Computed values

sinoite (Si₂N₂O), neutral vacancy on the Si sublattice (V(Si)), 30-site supercell | GGA-PBEsol | average outward breathing displacement of the defect's nearest neighbours: 0.086 Å | largest host-atom relaxation distance: 0.235 Å
Pt₂Si in I4/mmm | GGA-PBE | atomic volume: 15.8 Å^3/atom; vs experimental value: volume 15.49 Å³/atom (diffraction)
Y₂ScInN₄ in I-4m2, Si dopant on an In site (Si(In)), 1 in every 4 substituted | GGA-PBEsol | calculated largest Eg near the Fermi energy: 0.948 eV | calculated E_LUMO − E_HOMO: 0.000 eV
MgCdZnTe₃ in P3m1, Bi dopant on a Te site (Bi(Te)) (next to 4 Cd), 1 in every 18 substituted | optB88-vdW (remark: doubtful: the moment doesn't fit the electron count, so bands are partly filled on this k-mesh) | total spin moment ms of the cell: 0.555 μB | largest atomic spin magnetic moment: 0.213 μB
Ga₂SeS in P-6m2, Sb dopant on a Se site (Sb(Se)), 1 in every 8 substituted | PBE+D3(BJ) | unit-cell parameter a: 3.702 Å | lattice parameter c: 15.69 Å | average distance from the dopant site to its 3 nearest neighbors: 2.644 Å | ΔV_atom/V_atom: 0.648 %
CsKGe₂I₆ in R3m | WC | hole conductivity effective mass (directional harmonic mean): 0.098 m₀
HfNi₄As₂, (001) slab, film thickness ~8 Å, plane indexed on the ordered lattice, Co replacing the outermost Ni atoms | revPBE | magnetic moment per atom: 0.42 Bohr magnetons per atom
(010)-oriented Li₂AgCl₃ surface in Immm, 5.2 Å thick film | HSE | CBM depth below vacuum: 2.28 eV
(11-20)-oriented MgCdS₂ surface in P3m1, 6.1 Å thick film | r²SCAN | mean nearest-neighbor separation: 2.421 Å | film thickness t from the outermost nuclear positions: 4.420 Å | shortest nearest-neighbor distance: 2.373 Å
(100)-oriented γ-TaNO surface, 12.4 Å thick film | PW91 (remark: doubtful: it includes the strain energy of another functional's geometry) | surface energy: 0.95 J m-2
(001)-oriented ZnSnO₃ surface in C2/m, 7.7 Å thick film | GGA-PBE | surface energy: 0.77 J m-2
Ta2WRu in P4/mmm, (110) surface, 6.7 Å film | GGA-PBEsol | surface energy: 3.13 J m-2